1. Ba3SrAsBiO [Imm2]: r2SCAN volume 34 Å³/atom
2. Mg2Rb2AsSb [P4mm]: PET-MAD-S 1.6 (machine-learned potential) volume 31 Å³/atom
3. layered hexagonal MoMgN2, at 12 GPa: LDA volume 9 Å³/atom; vs observed: MoMgN2 (P63/mmc) at ambient pressure: volume 9.68 Å³/atom (298 K, diffraction)
4. ScAlN2 [P4/mmm], at 3 GPa: PBEsol volume 10 Å³/atom
5. MoWV2Ta2 [P4mm]: HISS volume 15 Å³/atom
6. Sr2Al3Sn [R-3m]: LDA volume 23 Å³/atom
7. ScMgPd6 [P4/mmm]: LDA volume 15 Å³/atom
8. Tc2CaO8 [P-3m1]: PET-OMat-S+D3(BJ) (machine-learned potential) volume 16 Å³/atom
9. In5GaAlAsSb6 [Cm]: r2SCAN volume 32 Å³/atom
10. GaB3PAs3 [Cm]: GFN1-xTB (tight binding) volume 15 Å³/atom
11. PtIrCaO6 [P312]: SCAN+rVV10 volume 13 Å³/atom
12. AlInLi2Se2S2 [C2]: PET-MAD-S 1.6 (machine-learned potential) volume 23 Å³/atom
13. SnCuHf [P4/nmm]: optPBE-vdW volume 19 Å³/atom
14. tin triphosphide (SnP3) [Pmm2]: HSEsol volume 18 Å³/atom; vs observed: SnP3 (R-3m): volume 20.65 Å³/atom (diffraction)
15. Pb5SiC2 [R3m]: LDA volume 23 Å³/atom
16. Si4S7O [P1]: HISS volume 21 Å³/atom
17. Bi3SbO4F4 [Cm]: vdW-DF3-opt1 volume 14 Å³/atom
18. monoclinic yttrium sesquioxide [C2/m]: HSE06 volume 14 Å³/atom; vs observed: Y2O3 (Ia-3): volume 14.89 Å³/atom (diffraction)
19. Nb2Hf2CN3 [Pmm2]: PET-OMat-S (machine-learned potential) volume 12 Å³/atom
20. RuRb2O2Cl4 [I4/mmm]: r2SCAN+D3(BJ) volume 25 Å³/atom
21. InAuTe4 [C2/m], (001)-plane biaxial strain: +3%: HSE06 (remark: doubtful: the cell's symmetry or starting geometry may have kept it from a lower structure) volume 30 Å³/atom
22. AlZn2YSi [Imm2]: PBEsol volume 17 Å³/atom
23. MgPb4S5 [R-3m], at 2 GPa: HSE06 volume 24 Å³/atom
24. Ru2W [P63/mmc]: PBEsol volume 14 Å³/atom
25. FeBa2O2F2 [I4/mmm]: HSE06 volume 17 Å³/atom
26. Al2BeSiN4 [I-42m]: PBEsol volume 9 Å³/atom
27. Cu3HfS4 [P-43m]: MACE-MPA-0 (machine-learned potential) volume 21 Å³/atom
28. Al3InPSb3 [R3m], uniaxial strain ε = -1% along [11-20]: PBEsol volume 28 Å³/atom
29. MnCaTe2O8 [C2/m]: PBEsol volume 14 Å³/atom
30. In4AlP4Bi [Imm2]: r2SCAN volume 27 Å³/atom
31. Cr3Rb3Te5S [Cm]: r2SCAN volume 30 Å³/atom
32. AuCs2H [R-3m]: WC volume 36 Å³/atom